B3LYP run on Ca4Al6WO16 (space group I-43m) finished: enthalpy of formation = -3.32 eV atom⁻¹
r²SCAN-L run on Nb5 Si3 (space group I4/mcm, #140) finished: enthalpy of formation = -0.66 eV atom⁻¹; vs experimental value: formation enthalpy = -116 kcal/mol, or -0.6288 eV/atom (298 K)
AM05 run on wurtzite InN (space group P63mc) finished: enthalpy of formation = 0.07 eV atom⁻¹; vs experimental value: formation enthalpy = -19.3 kJ/mol (wurtzite)
optB86b-vdW run on rock-salt CaS finished: enthalpy of formation = -2.32 eV atom⁻¹; vs experimental value: formation enthalpy = -480 kJ/mol (298 K)
PET-OMATPES (a learned potential that was trained on r²SCAN), at its own relaxed structure and not DFT's run on LiF (space group Fm-3m) finished: enthalpy of formation = -3.22 eV atom⁻¹; vs experimental value: formation enthalpy = -616.9 kJ/mol (298 K, NIST-JANAF thermochemical tables)
PBE run on rock-salt YN finished: enthalpy of formation = -1.71 eV atom⁻¹; vs experimental value: formation enthalpy = -299.2 kJ/mol (cubic, 298 K)
r2SCAN run on fluorite-type SrF2 finished: enthalpy of formation = -4.24 eV atom⁻¹; vs experimental value: formation enthalpy = -1215 kJ/mol (298 K)
PBE0 run on alpha-TeO2 (space group P41212, #92) finished: enthalpy of formation = -0.94 eV atom⁻¹; vs experimental value: formation enthalpy = -77.1 kcal/mol (298 K)
optB88-vdW run on YbAgGe (space group P-62m) finished: enthalpy of formation = -0.52 eV atom⁻¹
vdW-DF2 run on awaruite (FeNi3) finished: enthalpy of formation = -0.08 eV atom⁻¹
RPBE run on Cu2 S4 Sn1 Tl2 (space group Ibam, #72) finished: enthalpy of formation = -0.30 eV atom⁻¹
LAK run on cyanospinel K2Zn(CN)4 finished: enthalpy of formation = -0.23 eV atom⁻¹; vs experimental value: formation enthalpy = -100 kJ/mol (298 K)